{"compound": "InSbSSe2", "space_group": "P3m1", "system": "+0.5% strain applied along the [11-20] axis", "method": "OFR2", "strong-absorption onset (α = 10 μm⁻¹) [eV]": 1.626, "reflectivity at 589 nm [%]": 45.69, "n(589 nm)": 3.972, "k at 589 nm": 2.130, "n(193 nm)": 1.299, "k at 193 nm": 1.609}
{"compound": "ZrRh6Al", "space_group": "P4/mmm", "system": "(001)-plane biaxial strain: -2%", "method": "r2SCAN", "volume [A^3/atom]": 14}
{"compound": "In2AlPAs2", "space_group": "Pm", "system": "-1% strain applied along the [001] axis", "method": "r2SCAN", "harmonic average of the effective mass of holes over crystal directions [m_e]": 0.163, "ΔE vs. the undeformed cell [meV atom⁻¹]": 0.939, "uniaxial stress (+ tensile, − compressive) [GPa]": -1.158}
{"compound": "LiH3NBr", "space_group": "P21", "method": "HSE06+D3", "remark": "doubtful", "harmonic average of the effective mass of holes over crystal directions [m_e]": 1.351}
{"compound": "SO2", "space_group": "Aea2", "system": "+2% uniaxial strain along [010], other dimensions held", "method": "HSE06+D3", "mean nearest-neighbour distance [Å]": 1.423, "d_min(S–first shell) [Å]": 1.423, "d_max from S to its first coordination shell [Å]": 1.423}
{"compound": "CsRbLa2O4", "space_group": "P-6m2", "system": "-3% uniaxial strain along [1-100]", "method": "PBEsol", "50th-percentile optical transition energy [eV]": 8.348, "ΔE vs. the undeformed cell [meV atom⁻¹]": 7.318, "uniaxial stress (+ tensile, − compressive) [GPa]": -3.822}
{"compound": "Zr2CoGe2", "space_group": "C2/m", "method": "r2SCAN", "formation energy [eV per atom]": -0.8}
{"compound": "Fe2WCSn", "space_group": "P4/mmm", "system": "lattice fixed to that of Fe2CrCSn", "method": "r2SCAN+SOC", "average DOS within approximately ±0.2 eV of the Fermi level [states/eV per atom]": 0.519, "highest spin magnetic moment among all atomic sites [μB]": 2.153, "maximum absolute local orbital moment [μB]": 0.065}
{"compound": "CV2", "space_group": "P-3m1", "method": "GFN1-xTB (tight binding)", "volume [A^3/atom]": 11, "experiment": "CV2 (Pbcn): volume 10.99 Å³/atom (diffraction)"}
{"compound": "Mo3MnSe8", "space_group": "R-3m", "method": "r2SCAN+rVV10", "formation energy [eV per atom]": -0.5}
{"compound": "V2Pt3", "space_group": "Immm", "system": "at 3 gigapascals", "method": "r2SCAN", "d_max from Pt to its first coordination shell [Å]": 2.786, "relative volume change [%]": -1.115}
{"compound": "Zn2Ge2AsP2Sb", "space_group": "P1", "method": "HSE06", "remark": "doubtful: it includes the strain energy of another functional's geometry", "formation energy [eV per atom]": -0.2}
{"compound": "MgAg2GeS4", "space_group": "I-42m", "method": "AM05", "formation energy [eV per atom]": -0.5}
{"compound": "SrAgTeCl", "space_group": "P4/nmm", "method": "PBEsol", "static k value": 15}
{"compound": "Sn4Si2TeSe", "space_group": "P-6m2", "method": "PBEsol", "lowest optical phonon frequency at Γ (imaginary shown as negative) [cm-1]": 36.02}
{"compound": "TaNiCu2", "space_group": "Pmmn", "method": "LDA", "remark": "doubtful: it includes the strain energy of another functional's geometry", "formation energy [eV per atom]": -0.1}
{"compound": "Zn4SSePo2", "space_group": "I-42m", "system": "+3% strain applied along the [110] axis", "method": "PBEsol", "volume [A^3/atom]": 26}
{"compound": "Rb2RuF6", "space_group": "P-3m1", "method": "r2SCAN", "calculated bandgap energy [eV]": 0.0}
{"compound": "TiW4", "space_group": "I4/m", "method": "vdW-DF-cx", "volume [A^3/atom]": 16}
{"compound": "NaLaSn2O6", "space_group": "P4/mmm", "method": "r2SCAN+rVV10", "remark": "doubtful", "harmonic average of the effective mass of holes over crystal directions [m_e]": 1.978}
{"compound": "NbAu2Zn", "space_group": "Fm-3m", "method": "MACE-MPA-0 (machine-learned potential)", "K0 [GPa]": 142}
{"compound": "ScZr5", "space_group": "Cm", "method": "SevenNet-0 (machine-learned potential)", "lowest optical phonon frequency at Γ (imaginary shown as negative) [cm-1]": 54.37}
{"compound": "LiSr2CuO4", "space_group": "P4/mmm", "method": "PBEsol", "formation energy [eV per atom]": -2.0}
{"compound": "LaIr2Sn2", "space_group": "I4/mmm", "method": "HSE06", "K0 [GPa]": 126}